* Hf₃SSe₅ (R3), +0.5% (0001) biaxial strain: SCAN reciprocal of the direction-averaged inverse hole effective mass 0.600 m0
* Nb₄Zr₂C₃N₃ (P3m1), -1.2% (101̄0) biaxial strain: PBEsol N(E) within ~0.4 eV of EF 0.286 states/eV per atom
* rutile NbO₂: MACE-MPA-0 (machine-learned potential) energy relative to the C2/m phase -12.89 meV atom⁻¹
* SnO₂ (P6₂22): LDA average volume per atom 22 Å³/atom [observed: SnO2 (P42/mnm): volume = 11.97 Å³/atom (diffraction)]
* Hf₃S₄Se₂ (P3̄m1): SevenNet-0+D3(BJ) (machine-learned potential) shear modulus (VRH average) 24.82 GPa, Young's modulus (Voigt–Reuss–Hill average) 62.52 GPa, elastic constant C11 122.3 GPa, elastic constant C12 35.86 GPa, elastic constant C13 17.67 GPa, elastic constant C33 48.48 GPa
* TaWS₄ (P2₁/m), at 6 GPa: PBE+D3(BJ) average volume per atom 17 Å³/atom
* AlNi₂ (P3̄m1), uniaxial strain ∥ [112̄0]: +1.5%: r2SCAN+rVV10 N(E) within ~0.2 eV of EF 0.542 states/eV per atom, E_strained − E_unstrained 0.132 meV atom⁻¹, σ (uniaxial, tension positive) 0.279 GPa
* Ti₂NiS₂Se₂ (C2/m): SevenNet-0 (machine-learned potential) (remark: without LO-TO splitting) highest phonon wavenumber at q = 0 (without LO–TO splitting) 322 cm⁻¹
* WMo3Se3Te5 (Pm), -1.5% biaxial strain in the (001) plane: r2SCAN+D3(BJ) average volume per atom 23 Å³/atom
* SnRb₈GeS₈ (F4̄3m), uniaxial strain ∥ [001]: +0.5%: MACE-MPA-0 (machine-learned potential) average volume per atom 34 Å³/atom
* SnAgCu₂ (Fm3̄m): rSCAN (remark: doubtful: it includes the strain energy of another functional's geometry) formation energy from the elements 0.1 eV per atom
* SnSiGe₂ (P3m1), uniaxial strain ∥ [112̄0]: -1.5%: GFN1-xTB (tight binding) E_strained − E_unstrained 1.218 meV atom⁻¹, σ (uniaxial, tension positive) -1.010 GPa
* wurtzite AlSb, +0.5% (112̄0) biaxial strain: PBEsol (remark: without LO-TO splitting) highest phonon wavenumber at q = 0 (without LO–TO splitting) 316 cm⁻¹ [observed: unstrained AlSb (F-43m): highest zone-centre phonon = 319 cm⁻¹ (infrared reststrahlen reflectivity)]
* BiSnBaNaO₆ (F4̄3m): r²SCAN calculated density 6.891 g/cm³, average distance from each atom to its closest neighbor 2.225 Å, lattice constant a 8.257 Å, ⟨d⟩ from the Sn site to its 6 NNs 2.047 Å
* ZnCuSi₂O₆ (R3): SevenNet-l3i5 (machine-learned potential) (remark: without LO-TO splitting) highest phonon wavenumber at q = 0 (without LO–TO splitting) 719 cm⁻¹
* NbTaO₅ (Cm), strained +4.5% in shear between [100] and [010]: PBE0@PBE theoretical direct gap Eg,dir 5.561 eV